Calculated properties

Calculations on Ba5Au2O8 in I4/mmm with MACE-MPA-0 (machine-learned potential) yield an elastic tensor component C44 of 19.96 GPa and a Poisson's ratio from the Hill-averaged bulk and shear moduli of 0.353. Calculations on Cd5OTe4 in I-4m2 with SevenNet-l3i5 (machine-learned potential) yield an elastic tensor component C44 of 16.57 GPa, a Poisson's ratio from the Hill-averaged bulk and shear moduli of 0.362, a polycrystalline longitudinal elastic wave velocity v_l of 3.149 km/s, a transverse acoustic velocity v_T in polycrystalline form of 1.464 km/s and a θ_D from the mean sound velocity of 155.6 K. Calculations on LiAg4Br5 in I4/m with SevenNet-l3i5 (machine-learned potential) yield an elastic tensor component C44 of 9.53 GPa, a Poisson's ratio from the Hill-averaged bulk and shear moduli of 0.404, a polycrystalline longitudinal elastic wave velocity v_l of 2.885 km/s, a transverse acoustic velocity v_T in polycrystalline form of 1.159 km/s and a θ_D from the mean sound velocity of 134.6 K. With PET-OMat-S (machine-learned potential), we obtain for CSi13 in R3m an elastic tensor component C44 of 57.44 GPa, a Poisson's ratio from the Hill-averaged bulk and shear moduli of 0.231, an empirically estimated Vickers hardness of 9.013 GPa, a polycrystalline longitudinal elastic wave velocity v_l of 8.503 km/s, a transverse acoustic velocity v_T in polycrystalline form of 5.032 km/s and a θ_D from the mean sound velocity of 622.2 K. Measurements on AgInSe2 (chalcopyrite, I-42d) find a Debye temperature of 138 K (single crystal). Measurements on AgInSe2 (tetragonal chalcopyrite, I-42d) find a longitudinal speed of sound of 3.296 km/s (ceramic, ultrasonic resonance interference) and a transverse speed of sound of 1.515 km/s (ceramic, ultrasonic resonance interference). Calculations on CuAu-ordered silver indium selenide in P-4m2 with PBEsol yield an elastic tensor component C44 of 20.22 GPa, a Poisson's ratio from the Hill-averaged bulk and shear moduli of 0.379, a polycrystalline longitudinal elastic wave velocity v_l of 3.561 km/s, a transverse acoustic velocity v_T in polycrystalline form of 1.571 km/s and a θ_D from the mean sound velocity of 175.4 K. Calculations on In2GaPAs2 in I-4m2 with PBEsol yield an elastic tensor component C44 of 42.51 GPa, a Poisson's ratio from the Hill-averaged bulk and shear moduli of 0.279, an empirically estimated Vickers hardness of 4.899 GPa, a polycrystalline longitudinal elastic wave velocity v_l of 4.495 km/s, a transverse acoustic velocity v_T in polycrystalline form of 2.488 km/s and a θ_D from the mean sound velocity of 280.9 K. With MACE-MPA-0 (machine-learned potential), we obtain for BaNiGa in P63/mmc an elastic tensor component C44 of 14.68 GPa, a Poisson's ratio from the Hill-averaged bulk and shear moduli of 0.370, a polycrystalline longitudinal elastic wave velocity v_l of 3.049 km/s, a transverse acoustic velocity v_T in polycrystalline form of 1.383 km/s and a θ_D from the mean sound velocity of 156.8 K. With SevenNet-l3i5 (machine-learned potential), we obtain for Mo2Al in P-3m1 an elastic tensor component C44 of 21.96 GPa, a Poisson's ratio from the Hill-averaged bulk and shear moduli of 0.431, a polycrystalline longitudinal elastic wave velocity v_l of 5.608 km/s, a transverse acoustic velocity v_T in polycrystalline form of 1.956 km/s and a θ_D from the mean sound velocity of 266.5 K. With PET-OMat-S (machine-learned potential), we obtain for Ta2Mo3 in R-3m an elastic tensor component C44 of 103.7 GPa, a Poisson's ratio from the Hill-averaged bulk and shear moduli of 0.330, a polycrystalline longitudinal elastic wave velocity v_l of 5.186 km/s, a transverse acoustic velocity v_T in polycrystalline form of 2.615 km/s and a θ_D from the mean sound velocity of 341.8 K. With rVV10, we obtain for TiHf2S4Se2 in P-3m1 an elastic tensor component C44 of 10.83 GPa and a Poisson's ratio from the Hill-averaged bulk and shear moduli of 0.242. With PBEsol, we obtain for Ti4AuInC2 in P-6m2 an elastic tensor component C44 of 65.08 GPa, a Poisson's ratio from the Hill-averaged bulk and shear moduli of 0.283, a polycrystalline longitudinal elastic wave velocity v_l of 5.783 km/s, a transverse acoustic velocity v_T in polycrystalline form of 3.182 km/s and a θ_D from the mean sound velocity of 437.3 K. With PET-OMat-S (machine-learned potential), we obtain for InAl3P3Bi in P3m1 an elastic tensor component C44 of 27.26 GPa, a Poisson's ratio from the Hill-averaged bulk and shear moduli of 0.293, a polycrystalline longitudinal elastic wave velocity v_l of 4.850 km/s, a transverse acoustic velocity v_T in polycrystalline form of 2.623 km/s and a θ_D from the mean sound velocity of 298.4 K. With PET-MAD-S 1.6 (machine-learned potential), we obtain for Zr2MoAu in P4/mmm an elastic tensor component C44 of 48.01 GPa, a Poisson's ratio from the Hill-averaged bulk and shear moduli of 0.329, a polycrystalline longitudinal elastic wave velocity v_l of 4.200 km/s, a transverse acoustic velocity v_T in polycrystalline form of 2.119 km/s and a θ_D from the mean sound velocity of 263.7 K. With PET-OMat-S (machine-learned potential), we obtain for CsNa2LaCl6 in R3 an elastic tensor component C44 of 6.39 GPa, a Poisson's ratio from the Hill-averaged bulk and shear moduli of 0.299, a polycrystalline longitudinal elastic wave velocity v_l of 2.831 km/s, a transverse acoustic velocity v_T in polycrystalline form of 1.517 km/s and a θ_D from the mean sound velocity of 158.2 K. With PET-OMAD-S (machine-learned potential), we obtain for AgAuI2 in P63/mmc an elastic tensor component C44 of 1.20 GPa and a Poisson's ratio from the Hill-averaged bulk and shear moduli of 0.421. With PET-OMAD-S+D3(BJ) (machine-learned potential), we obtain for In3Ga2Al2Sb7 in R3m an elastic tensor component C44 of 20.53 GPa, a Poisson's ratio from the Hill-averaged bulk and shear moduli of 0.299, an empirically estimated Vickers hardness of 3.585 GPa, a polycrystalline longitudinal elastic wave velocity v_l of 3.888 km/s, a transverse acoustic velocity v_T in polycrystalline form of 2.082 km/s and a θ_D from the mean sound velocity of 222.6 K. Calculations on W2MoAl in P42/mmc with EAM (force field) yield an elastic tensor component C44 of 94.33 GPa, a Poisson's ratio from the Hill-averaged bulk and shear moduli of 0.313, a polycrystalline longitudinal elastic wave velocity v_l of 5.903 km/s, a transverse acoustic velocity v_T in polycrystalline form of 3.081 km/s and a θ_D from the mean sound velocity of 401.7 K. Calculations on ZrRu2Ge in P4/mmm with r2SCAN yield an elastic tensor component C44 of 93.06 GPa, a Poisson's ratio from the Hill-averaged bulk and shear moduli of 0.315, a polycrystalline longitudinal elastic wave velocity v_l of 5.839 km/s, a transverse acoustic velocity v_T in polycrystalline form of 3.035 km/s and a θ_D from the mean sound velocity of 407.7 K. Calculations on ScCoFeGe2 in I-4m2 with MACE-MPA-0 (machine-learned potential) yield an elastic tensor component C44 of 57.09 GPa, a Poisson's ratio from the Hill-averaged bulk and shear moduli of 0.332, a polycrystalline longitudinal elastic wave velocity v_l of 5.284 km/s, a transverse acoustic velocity v_T in polycrystalline form of 2.649 km/s and a θ_D from the mean sound velocity of 359.7 K. With SevenNet-l3i5 (machine-learned potential), we obtain for ZrVAs in I4/mmm an elastic tensor component C44 of 64.97 GPa and a Poisson's ratio from the Hill-averaged bulk and shear moduli of 0.324. With PET-MAD-S 1.6 (machine-learned potential), we obtain for InGa3N2As2 in P3m1 an elastic tensor component C44 of 30.36 GPa, a Poisson's ratio from the Hill-averaged bulk and shear moduli of 0.336, an empirically estimated Vickers hardness of 5.012 GPa, a polycrystalline longitudinal elastic wave velocity v_l of 4.771 km/s, a transverse acoustic velocity v_T in polycrystalline form of 2.370 km/s and a θ_D from the mean sound velocity of 304.3 K. Measurements on KNaNb2O6 (alloy, Amm2) find a Debye temperature of 513.1 K (from elastic constants, ultrasonic interferometry at 2.7-10.8 GPa). With PBEsol, we obtain for potassium sodium niobate in R3m an elastic tensor component C44 of 16.29 GPa, a highest phonon frequency at q = 0 for the cell used in the calculation of 908.8 cm^-1, a Poisson's ratio from the Hill-averaged bulk and shear moduli of 0.406, a polycrystalline longitudinal elastic wave velocity v_l of 6.330 km/s, a transverse acoustic velocity v_T in polycrystalline form of 2.524 km/s and a θ_D from the mean sound velocity of 365.7 K. With SevenNet-0 (machine-learned potential), we obtain for Cu2HfBr6 in R-3 an elastic tensor component C44 of 2.25 GPa, a Poisson's ratio from the Hill-averaged bulk and shear moduli of 0.284, a polycrystalline longitudinal elastic wave velocity v_l of 1.599 km/s, a transverse acoustic velocity v_T in polycrystalline form of 0.879 km/s and a θ_D from the mean sound velocity of 93.35 K. With SevenNet-0 (machine-learned potential), we obtain for ScHfSnN in P-6m2 an elastic tensor component C44 of 43.97 GPa, a Poisson's ratio from the Hill-averaged bulk and shear moduli of 0.360, a polycrystalline longitudinal elastic wave velocity v_l of 4.801 km/s, a transverse acoustic velocity v_T in polycrystalline form of 2.248 km/s and a θ_D from the mean sound velocity of 292.7 K. In experiments on B (phase not stated), the Poisson's ratio is 0.21, the longitudinal speed of sound is 14.2 km/s (ceramic, ultrasonic velocity), the transverse speed of sound is 9 km/s and the Debye temperature is 1220 K. Calculations on alpha-boron with PET-OMAD-S (machine-learned potential) yield an elastic tensor component C44 of 215.6 GPa, a Poisson's ratio from the Hill-averaged bulk and shear moduli of 0.102, a polycrystalline longitudinal elastic wave velocity v_l of 13.78 km/s, a transverse acoustic velocity v_T in polycrystalline form of 9.171 km/s and a θ_D from the mean sound velocity of 1549 K. Calculations on Pb4SnSe3Te2 in R3m with GFN1-xTB (tight binding) yield an elastic tensor component C44 of 109.6 GPa, a Poisson's ratio from the Hill-averaged bulk and shear moduli of 0.286, a polycrystalline longitudinal elastic wave velocity v_l of 4.258 km/s, a transverse acoustic velocity v_T in polycrystalline form of 2.333 km/s and a θ_D from the mean sound velocity of 259.0 K. Calculations on ordered ZnSe0.75Te0.25 in R3m with Stillinger-Weber (force field) yield an elastic tensor component C44 of 24.77 GPa, a Poisson's ratio from the Hill-averaged bulk and shear moduli of 0.315, a polycrystalline longitudinal elastic wave velocity v_l of 4.703 km/s, a transverse acoustic velocity v_T in polycrystalline form of 2.442 km/s and a θ_D from the mean sound velocity of 280.9 K. Calculations on ZrAuGa2 in P4/mmm with PBEsol yield an elastic tensor component C44 of 63.20 GPa, a Poisson's ratio from the Hill-averaged bulk and shear moduli of 0.312, a polycrystalline longitudinal elastic wave velocity v_l of 4.432 km/s, a transverse acoustic velocity v_T in polycrystalline form of 2.314 km/s and a θ_D from the mean sound velocity of 299.2 K. With SevenNet-0 (machine-learned potential), we obtain for LiZnBiF6 in P3 an elastic tensor component C44 of 26.34 GPa, a Poisson's ratio from the Hill-averaged bulk and shear moduli of 0.223, a polycrystalline longitudinal elastic wave velocity v_l of 3.020 km/s, a transverse acoustic velocity v_T in polycrystalline form of 1.803 km/s and a θ_D from the mean sound velocity of 257.9 K. With PBEsol, we obtain for alpha-aluminum fluoride an elastic tensor component C44 of 74.05 GPa, a highest phonon frequency at q = 0 for the cell used in the calculation of 694.1 cm^-1, a Poisson's ratio from the Hill-averaged bulk and shear moduli of -0.012, a polycrystalline longitudinal elastic wave velocity v_l of 6.253 km/s, a transverse acoustic velocity v_T in polycrystalline form of 4.447 km/s and a θ_D from the mean sound velocity of 644.1 K. With SevenNet-l3i5 (machine-learned potential), we obtain for Cs2SrMgBi2 in P-4m2 an elastic tensor component C44 of 1.52 GPa, a Poisson's ratio from the Hill-averaged bulk and shear moduli of 0.369, a polycrystalline longitudinal elastic wave velocity v_l of 1.685 km/s, a transverse acoustic velocity v_T in polycrystalline form of 0.767 km/s and a θ_D from the mean sound velocity of 72.39 K. With PET-MAD-S 1.6 (machine-learned potential), we obtain for CuTaAl6 in P4/mmm an elastic tensor component C44 of 35.90 GPa, a Poisson's ratio from the Hill-averaged bulk and shear moduli of 0.299, a polycrystalline longitudinal elastic wave velocity v_l of 5.791 km/s, a transverse acoustic velocity v_T in polycrystalline form of 3.103 km/s and a θ_D from the mean sound velocity of 417.4 K.